When In2Mg2Ba4Si3Ge in Fmm2, orthorhombic (+1% uniaxial strain along [001]) is calculated with GGA-PBE, the D(E) averaged from about 0.4 eV below to about 0.4 eV above EF is 0.476 states/eV per atom.

We ran LDA on Pb3SnSe4 in Pm-3m, cubic and found that its E_f is -0.47 eV per atom.

We ran LDA on CuTa in P-6m2, hexagonal and found that its E_f is 0.26 eV per atom.

We ran r²SCAN on CoRuB2 in I-4m2, tetragonal and found that its D(E) averaged from about 0.2 eV below to about 0.2 eV above EF is 0.479 states/eV per atom.

We ran PET-OMAD-S (machine-learned potential) on CdAs in Fm-3m, cubic and found that its energy per atom referenced to the Pbca structure is 184.5 meV per atom.

When Cu2Ir in P-3m1, trigonal (-4.5% biaxial strain in the (0001) plane) is calculated with SCAN, the D(E) averaged from about 0.2 eV below to about 0.2 eV above EF is 0.545 states/eV per atom.

When Al3P2As in P3m1 is calculated with LDA, the mean atomic volume is 20.8 Å³ per atom.

Experimentally, YNbO4 (monoclinic fergusonite, C2/c) has a band gap of 4.55 eV (powder, UV-vis diffuse reflectance). When yttrium orthoniobate (YNbO4) in P-4m2, tetragonal is calculated with GGA-PBEsol, the calculated Eg (direct) is 2.103 eV.

When BaSr2S3 in P-3m1 is calculated with PBE0@PBE, the calculated bandgap energy is 3.91 eV.

We ran GGA-PBE on BaCdSn2 in Amm2 and found that its mean atomic volume is 35.8 Å³ per atom.

We ran GGA-PBEsol on NbCrMo4N6 in P3m1 and found that its net spin moment is 0.00 μB/atom.

When IrPd in R-3m, rhombohedral (+2.4% biaxial strain in the (0001) plane) is calculated with r²SCAN, the mean atomic volume is 15.0 Å³ per atom.

When Ag (3-layer polytype, Fm-3m) is measured, the Debye temperature is 215 K (calorimetric, fitted where Cm = half of 3R). When hcp metallic silver is calculated with GGA-PBE, the elastic-constant Debye temperature TD is 219.6 K.

When W4S3Se3Te2 in P3m1, trigonal is calculated with LDA, the reciprocal of the direction-averaged inverse hole effective mass is 0.763 m_0.

When TiHfPb2O6 in Pmm2, orthorhombic is calculated with GGA-PBEsol (remark: doubtful), the electron effective mass is 1.01 m_0.

We ran PET-OMAD-S (machine-learned potential) on Pb3Sb in Pm, monoclinic and found that its mean atomic volume is 29.3 Å³ per atom.

Experiment gives LiAlO2 (phase not stated) at ambient pressure a density of 2.554 g/cm³. We ran GGA-PBE on lithium aluminium oxide (LiAlO2) in R3m, rhombohedral (at 4.5 GPa) and found that its lattice parameter a is 2.814 Å, its c lattice constant is 15.31 Å, its mass density is 3.127 g cm⁻³, its mean nearest-neighbour distance is 1.874 Å and its ⟨dNN⟩ (Li site, 4-fold coordination) is 1.980 Å.

When PdNi3Ge2Si2 in Pm (+2.4% biaxial strain in the (100) plane, other dimensions held) is calculated with PBE+rVV10L, the D(E) averaged from about 0.2 eV below to about 0.2 eV above EF is 0.326 states/eV per atom and the mean in-plane stress (negative in compression) is 6.876 GPa.

We ran PET-OMat-S (machine-learned potential) on WSeO6 in P6/mmm and found that its mean atomic volume is 14.3 Å³ per atom.

When Hg5S4Se in Imm2, orthorhombic is calculated with r²SCAN, the mass density is 7.490 g cm⁻³, the mean nearest-neighbour distance is 2.575 Å, the lattice parameter a is 4.233 Å, the lattice parameter b is 21.17 Å, the c lattice constant is 5.988 Å and the ⟨dNN⟩ (Hg site, 4-fold coordination) is 2.594 Å.

When BiSbTe3 in R3m, rhombohedral (+1.5% shear strain between [11-20] and [1-100]) is calculated with SevenNet-0+D3(BJ) (machine-learned potential), the energy difference ΔE with respect to the unstrained lattice is 0.353 meV per atom and the shear stress τ is 0.232 GPa.

We ran LDA on a sheet of indium(II) sulfide (InS) (+1% biaxial strain in its plane) and found that its electron affinity is 4.02 eV.

Measurements on unstrained SrTiO3 (perovskite, Pm-3m) find a density of 5.12 g/cm³ (from unit-cell volume). When cubic SrTiO3 in Pm-3m (+1.5% biaxial strain in the (001) plane) is calculated with GGA-PBE, the mass density is 4.874 g cm⁻³, the mean nearest-neighbour distance is 2.140 Å, the minimum first-shell distance around Sr is 2.796 Å, the longest Sr–X distance (X = first-shell neighbor) is 2.829 Å and the strain component in the direction normal to (001) is -0.889 %.

We ran r²SCAN on HgMgSeTe in R3m, rhombohedral (-3% uniaxial strain along [1-100]) and found that its mean atomic volume is 30.7 Å³ per atom.

When SnCdSiGeO7 in P1, triclinic (+2.4% uniaxial strain along [010]) is calculated with r²SCAN, the longest O–X distance (X = first-shell neighbor) is 1.769 Å and the strain averaged over the two transverse directions is -0.881 %.

When NiCoTi2Ge2 in Pmn21, orthorhombic (+2.4% biaxial strain in the (001) plane) is calculated with PET-OMat-S (machine-learned potential), the mean atomic volume is 14.3 Å³ per atom.

We ran WC on nickel orthotitanate (Ni2TiO4) in Fd-3m, cubic (remark: doubtful: it includes the strain energy of another functional's geometry) and found that its E_f is -1.81 eV per atom.

When TaWV2 in Fm-3m, cubic is calculated with r²SCAN, the E_f is -0.02 eV per atom.

When titanium(II) telluride (TiTe) in Fm-3m, cubic is calculated with GGA-PBE (remark: not the ground state), the E_f is -0.34 eV per atom.

We ran PET-OMat-S (machine-learned potential) on Pt7IrSi8 in Pm, monoclinic and found that its E_f is -0.69 eV per atom.

We ran GGA-PBEsol on CuAu-I ordered InGaAs2 and found that its lattice parameter a is 4.148 Å, its c lattice constant is 5.903 Å, its mass density is 5.467 g cm⁻³, its mean nearest-neighbour distance is 2.513 Å, its minimum first-shell distance around As is 2.480 Å and its longest As–X distance (X = first-shell neighbor) is 2.615 Å.

We ran GGA-PBE on Al4GaBN6 in Cm, monoclinic (at 9 GPa) and found that its lattice parameter a is 11.11 Å, its lattice parameter b is 3.020 Å, its c lattice constant is 7.121 Å, its mass density is 3.917 g cm⁻³, its mean nearest-neighbour distance is 1.774 Å and its minimum first-shell distance around N is 1.565 Å.